Computed values

Crystal & Space group & Case & experiment & Theory & Remark & Result \\
\hline
rhombohedral HgZnSSe & R3m, No. 160 & - & - & PET-OMat-S (machine-learned potential) & - & volume 25.2 Å³/atom \\
orthorhombic ordered AgIn0.5Al1.5 & Fmm2, No. 42 & - & - & DFT (PBEsol) & - & density of states within about 0.2 eV of the Fermi level 0.379 states/eV per atom \\
CoFeSeTe & - & 2D slab & - & revPBE & doubtful: it includes the strain energy of another functional's geometry & formation energy -0.16 eV/atom \\
KO3Br & R3m & +2.4% uniaxial strain along [1-100] & - & PBE0@PBE & - & computed smallest direct gap 6.302 eV \\
trigonal Al2GaN3 & P3m1, No. 156 & (11-20)-plane biaxial strain: +2% & - & DFT (PBEsol) & - & strain normal to the (11-20) plane -0.946 % \\
orthorhombic VW3S8 & Pmm2, No. 25 & - & - & GFN1-xTB (tight binding) & - & volume 16.5 Å³/atom \\
trigonal SnCSi & P3m1, No. 156 & - & - & DFT (PBEsol) & - & density 5.107 g/cm³; mean distance to the nearest neighbour 2.110 Å; lattice constant a 3.640 Å; lattice constant c 8.999 Å; mean distance from the C site to its 4 nearest neighbours 2.175 Å \\
rhombohedral Ga2AlScO6 & R3, No. 146 & - & - & DFT-LDA & - & hole mass (harmonic mean over directions) 2.038 m_e \\
1T-TaSe2 & P-3m1 & - & - & rev-vdW-DF2 & - & density of states within about 0.2 eV of the Fermi level 0.528 states/eV per atom; mean Fermi velocity 5.117 10⁵ m/s \\
bcc elemental antimony & - & - & Sb (metallic, hexagonal, R-3m): density = 6.684 g/cm³ & DFT (PBE) & - & density 7.434 g/cm³; mean distance to the nearest neighbour 3.281 Å; lattice constant a 3.789 Å; mean distance from the Sb site to its 8 nearest neighbours 3.281 Å \\
tetragonal Sn2LaKO6 & P4/mmm, No. 123 & (001)-plane biaxial strain: +1.6% & - & HSE06 hybrid DFT & - & computed band gap 2.87 eV \\
wurtzite indium monoarsenide & - & -3% equibiaxial strain in (0001), other strain components zero & InAs (P63mc): highest zone-centre phonon = 217.2 cm⁻¹ (nanostructure, 78 K, Raman scattering) & PET-OMat-S+D3(BJ) (machine-learned potential) & without LO-TO splitting & highest zone-center phonon frequency 225 cm-1 \\
niggliite (SnPt) & - & - & volume = 19.78 Å³/atom (diffraction) & r2SCAN meta-GGA & - & volume 20.3 Å³/atom \\
tetragonal NiPtRu3Si5 & P4mm, No. 99 & - & - & DFT (PBE) & - & lattice constant a 2.955 Å; lattice constant c 14.66 Å; density 9.043 g/cm³; mean distance to the nearest neighbour 2.526 Å \\
tetragonal ZnAuMn2 & P4/mmm, No. 123 & +0.75% [110] uniaxial strain & - & DFT (PBE) & not the ground state & density of states within about 0.2 eV of the Fermi level 0.617 states/eV per atom; mean Fermi velocity 4.382 10⁵ m/s; spin polarisation near the Fermi level -44.31 %; largest spin moment on one atom 3.675 μB; energy relative to the unstrained cell 0.344 meV/atom; uniaxial stress, positive in tension 0.780 GPa \\
tetragonal ordered Mo0.5W0.5O3 & P4mm, No. 99 & (110)-plane biaxial strain: +2.4% & - & DFT (PBE) & doubtful: the cells may differ in a second way, such as a distortion that only some of them made, so their differences needn't come from the stated change & computed smallest direct gap 0.494 eV \\
TiWN & P3m1 & -3% uniaxial strain along [0001] & - & DFT (PBE) & - & density of states within about 0.2 eV of the Fermi level 0.383 states/eV per atom; mean Fermi velocity 5.336 10⁵ m/s; energy relative to the unstrained cell 12.18 meV/atom; uniaxial stress, positive in tension -10.67 GPa \\
zinc-blende cadmium monosulfide & - & (111)-plane biaxial strain: -1.5% & unstrained CdS (hawleyite, F-43m): refractive index = 2.5 (at 589 nm); unstrained CdS (zincblende, F-43m): electronic permittivity = 5.27 & DFT (PBE) & doubtful & mean electronic relative permittivity 6.343; long-wavelength refractive index (mean over directions) 2.519 \\
trigonal GaB2AsSb2 & P3m1, No. 156 & - & - & DFT (PBE) & - & formation energy 0.34 eV/atom \\
hexagonal Ge2SiC & P-6m2, No. 187 & under 0.5 GPa & - & rev-vdW-DF2 & without LO-TO splitting & highest zone-center phonon frequency 488 cm-1 \\
monoclinic In6PAs5 & Cm, No. 8 & - & - & HSE06 hybrid DFT & - & computed band gap 0.50 eV \\
rhombohedral GeSi2C2 & R3m, No. 160 & - & - & SevenNet-0 (machine-learned potential) & doubtful: it includes the strain energy of another functional's geometry & formation energy 0.65 eV/atom \\
WMo3Te8 & Imm2 & - & - & rVV10 & doubtful & mean electron effective mass 0.55 m_e \\
trigonal AlGaCO & P3m1, No. 156 & +3.6% [0001] uniaxial strain & - & DFT (PBEsol) & - & lowest optical phonon at the zone centre (negative if imaginary) 148.6 cm⁻¹ \\